Simulation summary

N2SiZn (R3m), -1.5% biaxial strain in the (10-10) plane / BLYP+D3(BJ) / average volume per atom: 10.4 Å³ per atom
Cd4Po2SSe (I-4) / DFT (PBEsol) (remark: without LO-TO splitting) / highest optical phonon frequency at Γ: 256 cm-1
Cs2F5Zn (P4/mmm), -1% biaxial strain in the (001) plane / hybrid DFT (HSE06) / average volume per atom: 21.6 Å³ per atom
CdHgSe4Zn2 (Amm2) / Stillinger-Weber (force field) / bulk modulus B: 59 GPa
Pb3ZnS4 (Amm2) / DFT (r2SCAN) / mh* (harmonic average over directions): 0.293 mₑ
GdTaO4 (P2/c) / DFT (r2SCAN) / frequency of the lowest Γ-point optical mode (negative values denote imaginary frequencies): 106.5 cm-1
Ba4BiO10Sb3 (P1) / hybrid DFT (HSE06) / formation energy from the elements: -2.02 eV per atom
Ta2VN3 (P63/mmc) / DFT (r2SCAN) / phonon resistivity ρph perpendicular to c at T = 300 K: 62.12 uOhm cm / phonon-limited resistivity along the c axis at 300 K: 65.80 uOhm cm / electron-phonon coupling parameter: 0.589 / electron mean free path at 300 K: 3.384 nm
BrCd2ClF4Rb2 (I4mm) / PET-MAD-S 1.6 (machine-learned potential) / modulus of rigidity (Hill average): 6.77 GPa / Hill Young's modulus EH: 18.73 GPa / highest zone-center phonon frequency of the computed cell: 425.8 cm-1 / energy relative to the composition-weighted average of RbCdF2Cl and RbCdF2Br in their P4mm forms: 2.759 meV atom⁻¹ / Voigt-Reuss-Hill Poisson ratio ν_VRH: 0.383 / longitudinal wave velocity of the polycrystalline aggregate: 2.938 km s⁻¹
AuBaSn (P6_3/mmc), -0.75% biaxial strain in the (11-20) plane / HSEsol / calculated bandgap energy: 0.00 eV
Al2B2La (P-3m1) / PET-MAD-S 1.6 (machine-learned potential) / average volume per atom: 16.3 Å³ per atom
CdSnF6 (Fm-3m) / DFT (PBEsol) / average volume per atom: 18.4 Å³ per atom [experiment: CdSnF6 (R-3): volume 15.06 Å³/atom (diffraction)]